First-principles data

r²SCAN predicts that AlB2-type zirconium boride has a near-Fermi-level density of states (DOS, window half-width ≈ 0.2 eV) of 0.100 states/eV per atom, a directionally averaged bare plasma frequency of 4.556 eV, a Drude ħω_p (ab-plane component) of 4.619 eV, a ħω_p,c of 4.429 eV, a product of resistivity and electron mean free path, averaged over directions of 22.73 10⁻¹⁶ Ω m² and a product of resistivity and electron mean free path in the ab plane of 22.14 10⁻¹⁶ Ω m².
Experimentally, LaH2 (Fm-3m) has a plasma energy of 3.88 eV (film, ellipsometry). PBEsol gives cubic lanthanum dihydride (biaxially strained by -1.5% in the (001) plane) a near-Fermi-level density of states (DOS, window half-width ≈ 0.2 eV) of 0.316 states/eV per atom, a mean Fermi velocity ⟨vF⟩ of 5.105 10⁵ m/s, a directionally averaged bare plasma frequency of 3.977 eV, a Drude ħω_p (ab-plane component) of 4.039 eV, a ħω_p,c of 3.850 eV and a product of resistivity and electron mean free path, averaged over directions of 16.56 10⁻¹⁶ Ω m².
LDA predicts that TeSe3 (space group R-3c) has a near-Fermi-level density of states (DOS, window half-width ≈ 0.2 eV) of 0.536 states/eV per atom.
LDA predicts that TiNbMoAl (space group F-43m) (remark: doubtful) has a near-Fermi-level density of states (DOS, window half-width ≈ 0.2 eV) of 0.384 states/eV per atom.
PBE predicts that rock-salt ZnTe (space group Fm-3m) has a near-Fermi-level density of states (DOS, window half-width ≈ 0.2 eV) of 0.503 states/eV per atom, a mean Fermi velocity ⟨vF⟩ of 6.308 10⁵ m/s and an E − EZB of 299.2 meV atom⁻¹.
PBE gives titanium tantalum germanide (TiTaGe₂) (space group P4/mmm, No. 123) a near-Fermi-level density of states (DOS, window half-width ≈ 0.2 eV) of 0.583 states/eV per atom and a mean Fermi velocity ⟨vF⟩ of 4.110 10⁵ m/s.
PW91 gives the W-Ti compound WTi₃ (space group P4/mmm, No. 123) a near-Fermi-level density of states (DOS, window half-width ≈ 0.2 eV) of 1.816 states/eV per atom and a mean Fermi velocity ⟨vF⟩ of 2.927 10⁵ m/s.
PBEsol gives distrontium nitride (space group R-3m, No. 166) a near-Fermi-level density of states (DOS, window half-width ≈ 0.2 eV) of 0.328 states/eV per atom, a mean Fermi velocity ⟨vF⟩ of 4.583 10⁵ m/s, an isotropic shear modulus μ (Hill approximation) of 11.12 GPa, a Young's modulus (Voigt–Reuss–Hill average) of 29.39 GPa, an elastic constant C11 of 75.09 GPa and an elastic constant C12 of 23.36 GPa.
PBEsol predicts that B1 lutetium monosulfide (biaxially strained by -0.75% in the (001) plane) has a near-Fermi-level density of states (DOS, window half-width ≈ 0.2 eV) of 0.398 states/eV per atom, a mean Fermi velocity ⟨vF⟩ of 9.661 10⁵ m/s, a directionally averaged bare plasma frequency of 7.517 eV, a Drude ħω_p (ab-plane component) of 7.541 eV, a ħω_p,c of 7.468 eV and a product of resistivity and electron mean free path, averaged over directions of 9.036 10⁻¹⁶ Ω m².
PBEsol gives Mo3Ni (space group Pm-3m) a near-Fermi-level density of states (DOS, window half-width ≈ 0.2 eV) of 0.808 states/eV per atom, a mean Fermi velocity ⟨vF⟩ of 5.391 10⁵ m/s, an isotropic shear modulus μ (Hill approximation) of 86.85 GPa, a Young's modulus (Voigt–Reuss–Hill average) of 234.7 GPa, an elastic constant C11 of 314.4 GPa and an elastic constant C12 of 237.8 GPa.
Experiment gives V (Im-3m) a plasma energy of 4.9 eV (295 K, Drude fit). PBEsol predicts that V (space group Im-3m) has a near-Fermi-level density of states (DOS, window half-width ≈ 0.2 eV) of 1.703 states/eV per atom, a mean Fermi velocity ⟨vF⟩ of 4.101 10⁵ m/s, a directionally averaged bare plasma frequency of 8.427 eV and a product of resistivity and electron mean free path, averaged over directions of 3.375 10⁻¹⁶ Ω m².
PBEsol gives CuAu3 (space group Pm-3m) (remark: doubtful) a near-Fermi-level density of states (DOS, window half-width ≈ 0.2 eV) of 0.320 states/eV per atom.
r²SCAN predicts that the Pt-Cu-Al compound PtCuAl (space group Imm2, No. 44) (constrained to the NiCuAl lattice) has a near-Fermi-level density of states (DOS, window half-width ≈ 0.2 eV) of 0.234 states/eV per atom and a mean Fermi velocity ⟨vF⟩ of 10.03 10⁵ m/s.
PBEsol gives the Ta-W compound TaW₂ (space group Fmmm, No. 69) a near-Fermi-level density of states (DOS, window half-width ≈ 0.2 eV) of 0.444 states/eV per atom, a mean Fermi velocity ⟨vF⟩ of 7.830 10⁵ m/s, an isotropic shear modulus μ (Hill approximation) of 118.5 GPa, a Young's modulus (Voigt–Reuss–Hill average) of 312.0 GPa, a Poisson's ratio from the Hill-averaged bulk and shear moduli of 0.317 and a longitudinal wave speed cL in a polycrystal of 4.863 km/s.
WC predicts that rutile-type osmium(IV) oxide (external pressure of 15 GPa) has a near-Fermi-level density of states (DOS, window half-width ≈ 0.2 eV) of 0.419 states/eV per atom.
PBEsol gives white tin (elemental tin) (external pressure of 4.5 GPa) a near-Fermi-level density of states (DOS, window half-width ≈ 0.2 eV) of 0.432 states/eV per atom and a mean Fermi velocity ⟨vF⟩ of 13.47 10⁵ m/s.